First-principles data

MACE-MPA-0 (machine-learned potential) predicts that wurtzite CdTe (P63mc) has a volume of 37 Å³ per atom. In experiments on CdTe (F-43m), the volume is 34.01 Å³/atom (diffraction).
optB88-vdW gives LaOH (Fddd) (at 6 GPa) a volume of 17 Å³ per atom.
PBEsol gives wurtzite MgO (P63mc) (-1.5% biaxial strain in the (11-20) plane) (remark: without LO-TO splitting) a highest zone-center phonon of 544 cm⁻¹. Measurements on unstrained MgO (rocksalt, Fm-3m) find a highest zone-centre phonon of 401 cm⁻¹ (powder, IR absorption).
r2SCAN+rVV10 predicts that W4S7Se (P3m1) (+2.4% biaxial strain in the (0001) plane) has a volume of 19 Å³ per atom.
RPBE+D3 predicts that hcp Mg (P63/mmc) has a density of states within about 0.2 eV of the Fermi level of 0.436 states/eV per atom.
PBE predicts that BiF3 (Pnma) (-4.5% biaxial strain in the (001) plane, other dimensions held) has a mean distance to the nearest neighbour of 2.261 Å, a shortest distance from F to its first shell of neighbours of 2.226 Å and a longest distance from F to its first shell of neighbours of 2.914 Å.
MACE-MPA-0 (machine-learned potential) gives Ni6BSn2 (P-62m) a volume of 13 Å³ per atom.
PBEsol predicts that Li4ZrTiSi2O10 (P4mm) (+2.4% biaxial strain in the (001) plane) has an electron effective mass of 2.02 electron masses.
SevenNet-l3i5 (machine-learned potential) predicts that Zr3N2 (R-3m) has a volume of 15 Å³ per atom.
r2SCAN predicts that PdNiGeSi (P4mm) (-0.8% biaxial strain in the (100) plane) has a density of states within about 0.2 eV of the Fermi level of 0.273 states/eV per atom.
PBEsol gives a 2D slab of HfZrNb2Se8 a work function of 5.1 eV.
PBE predicts that GeHfO4 (Cmmm) has a volume of 11 Å³ per atom. In experiments on GeHfO4 (I41/a), the volume is 10.34 Å³/atom (diffraction).
SevenNet-0 (machine-learned potential) gives YScInN3 (C2/m) (C2/m order with 71% unlike pairs) an energy relative to the C2/m order with 57% unlike pairs of 7.634 meV/atom.
PBEsol gives SnC (P63mc) (-0.8% uniaxial strain along [1-100]) a calculated band gap of 0.9 eV.
PET-OMAD-S (machine-learned potential) gives AgCuAl2 (P2/m) a formation energy of -0.1 eV per atom.
PET-OMat-S (machine-learned potential) predicts that Pd3Cd3Sb2 (Pm) has a lowest optical phonon at the zone centre (negative if imaginary) of 45.28 cm⁻¹.
PBEsol predicts that HfTiO4 (I-4m2) has a lattice constant a of 3.885 Å, a lattice constant c of 10.04 Å, a density of 6.364 g/cm³, a mean distance to the nearest neighbour of 1.978 Å, a shortest distance from Hf to its first shell of neighbours of 2.017 Å and a longest distance from Hf to its first shell of neighbours of 2.142 Å. Experiment gives HfTiO4 (Pbcn) a density of 7.21 g/cm³.
PBEsol gives Al3NiN (Pm-3m) (on the lattice of Fe3NiN) a magnetic moment of 0.0 μB per atom.
PBE gives ZrTi3Si3Ge (Pm) (-1.5% biaxial strain in the (010) plane) a density of states within about 0.2 eV of the Fermi level of 0.275 states/eV per atom, an energy relative to the unstrained cell of 5.771 meV/atom and a mean in-plane stress, positive in tension of -4.064 GPa.
PBEsol predicts that Ni2PAs (Amm2) (Amm2 order with 61% unlike pairs) has a formation energy of -0.4 eV per atom.
PBE predicts that SnSiO4 (P2) has a mean distance from the Sn site to its 4 nearest neighbours of 1.955 Å.
PBEsol predicts that SnSi2 (Imm2) (remark: without LO-TO splitting) has a highest zone-center phonon of 464 cm⁻¹.
PBEsol predicts that cubic spinel ZnIn2O4 (+2% uniaxial strain along [110], other dimensions held) has a calculated smallest direct gap of 1.155 eV.
PBEsol predicts that tetrataenite (NiFe) has a magnetic moment of 1.7 μB per atom. Experimentally, Fe0.5Ni0.5 (alloy, Fm-3m) has a saturation moment per atom of 1.56 μB (single crystal, 300 K, disordered, volume magnetization).
PBE predicts that NiFe2C2 (Pnnm) has a largest spin moment on one atom of 1.920 μB.
PBEsol gives Ba2ZrHfO6 (P4/mmm) (on the lattice of Ba2ZrTiO6) a calculated band gap of 3.3 eV.
LDA predicts that a 2D slab of MnCl3 has a largest spin moment on one atom of 3.529 μB.
PBEsol predicts that AlCu2GaO4 (P-3m1) has a density of 5.726 g/cm³, a mean distance to the nearest neighbour of 1.875 Å, a lattice constant a of 2.912 Å, a lattice constant c of 11.37 Å and a mean distance from the Al site to its 6 nearest neighbours of 1.930 Å.
MEAM (force field) gives Al (-2.4% biaxial strain in the (110) plane) an energy relative to the unstrained cell of 7.303 meV/atom and a mean in-plane stress, positive in tension of -2.961 GPa.
PBEsol predicts that Mg3ZnO4 (Cmmm) has a calculated smallest direct gap of 3.352 eV.
rSCAN predicts that CuScSSe (Pmm2) (remark: doubtful: it includes the strain energy of another functional's geometry) has a formation energy of -1.3 eV per atom.
PBE+D3(BJ) gives WMoO4 (Cm) (at 3 GPa) (remark: doubtful) an electron effective mass of 0.65 electron masses.